LiNH2SO3 (Pca21): theory against experiment

Volume
- calculated, DFT (r2SCAN): 10.6 Å³/atom
- experiment: 10.58 Å³/atom (diffraction)